Computed values

Task: estimate the LDA result for cesium rubidium gold germanide (Cs<sub>5</sub>RbAu<sub>2</sub>Ge<sub>8</sub>) (Pm, No. 6).
Answer: m<sub>e</sub>* 1.07 m_e

Task: estimate the GGA-PBEsol result for the lithium iron arsenide (100) surface (P4/nmm, No. 129) (d<sub>slab</sub> = 7.6 Å).
Answer: work function Φ 4.2 eV

Task: estimate the WC result for the intermetallic Ca<sub>2</sub>In (010) surface (Pnma, No. 62) (d<sub>slab</sub> = 10.6 Å) (remark: doubtful).
Answer: density of states within about 0.2 eV of the Fermi energy 0.859 states/eV per atom

Q: What does GGA-PBEsol give for a neutral nitrogen vacancy (V<sub>N</sub>) (next to 3 Si) in ordered Ge<sub>1.5</sub>Si<sub>1.5</sub>N<sub>4</sub> (P-6, No. 174) (28-atom cell, μ<sub>i</sub> = μ<sub>i</sub>(pure element)) (remark: doubtful)?
A: The energy of formation is 5.7 eV.

Task: estimate the LAK result for copper.
Answer: density of states within about 0.4 eV of the Fermi energy 0.307 states/eV per atom

Q: What does HSE03 give for the (11-20) face of lead tin selenide (PbSnSe<sub>2</sub>) (R-3m, No. 166) (d<sub>slab</sub> = 8.7 Å)?
A: The calculated energy gap is 1.2 eV.

Task: estimate the HSE03 result for Be<sub>2</sub>CsBO<sub>3</sub>F<sub>2</sub> (R32, No. 155).
Answer: calculated largest energy gap near the Fermi level 7.556 eV and calculated highest occupied to lowest unoccupied eigenvalue gap 7.556 eV
In experiments on it, the optical gap is 8.23 eV (UV absorption edge).

Task: estimate the GLLB-SC result for tin(IV) oxide (P6<sub>3</sub>mc, No. 186).
Answer: m<sub>e</sub>* 0.33 m_e
In the lab, SnO2 (P42/mnm) shows an electron mass of 0.3 m_e (density-of-states).